Calculated properties

Task: estimate the hybrid DFT (HSE06) result for MgCoCm2O6 [P2_1/c].
Answer: theoretical E_g (direct) 2.62 eV and theoretical E_g^SOC 2.10 eV

Task: estimate the hybrid DFT (HSE06) result for C16H24CdN8O8 [P-1].
Answer: theoretical E_g (direct) 4.07 eV and theoretical E_g^SOC 3.95 eV

Task: estimate the hybrid DFT (HSE06) result for Fr2NaAsBr6 [Fm-3m].
Answer: theoretical E_g (direct) 3.43 eV, theoretical E_g^SOC 3.14 eV and theoretical min. direct gap (incl. SOC) 3.36 eV

Task: estimate the r2SCAN+rVV10 result for AgInBr4 [P-42c].
Answer: theoretical E_g (direct) 2.46 eV

Task: estimate the hybrid DFT (HSE06) result for Ba2ScGaTe5 [Cmc2_1].
Answer: theoretical E_g (direct) 1.19 eV, theoretical E_g^SOC 0.92 eV and theoretical min. direct gap (incl. SOC) 0.92 eV

Q: What does r2SCAN+rVV10 give for C8H6AgNO2 [P2_1/c]?
A: The theoretical E_g (direct) is 2.33 eV.

Q: What does r2SCAN+rVV10 give for C13H12ClN3O3S [P-1]?
A: The theoretical E_g (direct) is 3.38 eV.

Q: What does GW (G0W0 from r2SCAN) give for trirutile-type NiTa2O6?
A: The theoretical E_g (direct) is 3.96 eV, the theoretical E_g^SOC is 3.89 eV, the QP weight at the VBM is 0.68 and the quasi-particle pole strength at the conduction band bottom is 0.75.

Q: What does hybrid DFT (HSE06) give for Co2FeSe4 [C2/m]?
A: The theoretical E_g (direct) is 0.74 eV.

Task: estimate the hybrid DFT (HSE06) result for Sc3RhS6 [R-3].
Answer: theoretical E_g (direct) 1.67 eV and theoretical E_g^SOC 1.41 eV

In the lab, HfTe5 (Cmcm) shows a band gap of 0.01 eV (single crystal, 4.2 K, magneto-infrared Landau level spectroscopy) and a band gap of 0.01 eV (single crystal, 15 K, ARPES).
Q: What does hybrid DFT (HSE06) give for HfTe5 [Cm]?
A: The theoretical E_g (direct) is 0.87 eV, the theoretical E_g^SOC is 0.26 eV and the theoretical min. direct gap (incl. SOC) is 0.50 eV.

Q: What does hybrid DFT (HSE06) give for Sr2MnZrO6 [Fm-3m]?
A: The theoretical E_g (direct) is 3.36 eV.

Q: What does DFT (r2SCAN) give for Ba2YO3F [P4/nmm]?
A: The theoretical E_g (direct) is 3.88 eV.

Q: What does hybrid DFT (HSE06) give for In2SiSeS2 [P-1]?
A: The theoretical E_g (direct) is 2.02 eV and the theoretical E_g^SOC is 1.68 eV.

Task: estimate the hybrid DFT (HSE06) result for RaSb2F12 [C2].
Answer: theoretical E_g (direct) 7.47 eV, theoretical E_g^SOC 7.46 eV and theoretical min. direct gap (incl. SOC) 7.46 eV

Task: estimate the DFT (r2SCAN) result for Ra2YbBiO6 [Fm-3m].
Answer: theoretical E_g (direct) 0.87 eV and theoretical E_g^SOC 0.58 eV

Task: estimate the hybrid DFT (HSE06) result for MgAs4 [P41212].
Answer: theoretical E_g (direct) 1.50 eV and theoretical E_g^SOC 1.45 eV

Q: What does DFT (r2SCAN) give for Ba4B8TeO19 [Cc]?
A: The theoretical E_g (direct) is 4.52 eV and the theoretical E_g^SOC is 4.47 eV.

Task: estimate the hybrid DFT (HSE06) result for C4H8Cl2NpO3 [C2/c].
Answer: theoretical E_g (direct) 3.04 eV

Q: What does r2SCAN+U give for CuMnTaO6 [P4_2nm]?
A: The theoretical E_g (direct) is 0.68 eV and the theoretical E_g^SOC is 0.67 eV.

Task: estimate the hybrid DFT (HSE06) result for BaPb3Te4 [Cmmm].
Answer: theoretical E_g (direct) 1.49 eV, theoretical E_g^SOC 0.47 eV and theoretical min. direct gap (incl. SOC) 0.49 eV

Q: What does r2SCAN+rVV10 give for CsAgTcCl6 [P-31c]?
A: The theoretical E_g (direct) is 1.50 eV.

Q: What does hybrid DFT (HSE06) give for Fr2NaCoH6 [P-3m1]?
A: The theoretical E_g (direct) is 3.90 eV, the theoretical E_g^SOC is 3.84 eV and the theoretical min. direct gap (incl. SOC) is 3.85 eV.

Q: What does hybrid DFT (HSE06) give for FeIn2AlO6 [R3]?
A: The theoretical E_g (direct) is 3.85 eV.

Q: What does hybrid DFT (HSE06) give for CaMn2P2 [I4/mmm]?
A: The theoretical E_g (direct) is 1.23 eV.

Experimentally, Tl2Hg3Se4 (C2/c) has an optical gap of 1.57 eV (at an unstated temperature).
Task: estimate the hybrid DFT (HSE06) result for Tl2Hg3Se4 [C2/c].
Answer: theoretical E_g (direct) 1.91 eV, theoretical E_g^SOC 1.75 eV and theoretical min. direct gap (incl. SOC) 1.86 eV

Task: estimate the r2SCAN+rVV10 result for CuScSnTe3 [C2/m].
Answer: theoretical E_g (direct) 0.83 eV and theoretical E_g^SOC 0.20 eV

Q: What does hybrid DFT (HSE06) give for ullmannite-type BiIrSe?
A: The theoretical E_g (direct) is 1.61 eV, the theoretical E_g^SOC is 1.01 eV and the theoretical min. direct gap (incl. SOC) is 1.41 eV.

Q: What does hybrid DFT (HSE06) give for C16H10F2N2 [P2_1/c]?
A: The theoretical E_g (direct) is 3.66 eV and the theoretical E_g^SOC is 3.26 eV.

Task: estimate the hybrid DFT (HSE06) result for Cs2Pb(SeO3)2 [R-3m].
Answer: theoretical E_g (direct) 4.68 eV, theoretical E_g^SOC 3.95 eV and theoretical min. direct gap (incl. SOC) 4.36 eV

Task: estimate the hybrid DFT (HSE06) result for Li2TlBiBr6 [R-3].
Answer: theoretical E_g (direct) 3.50 eV, theoretical E_g^SOC 2.44 eV and theoretical min. direct gap (incl. SOC) 2.44 eV

Task: estimate the hybrid DFT (HSE06) result for Zn2SnSe4 [I-4].
Answer: theoretical E_g (direct) 1.77 eV, theoretical E_g^SOC 1.63 eV and theoretical min. direct gap (incl. SOC) 1.63 eV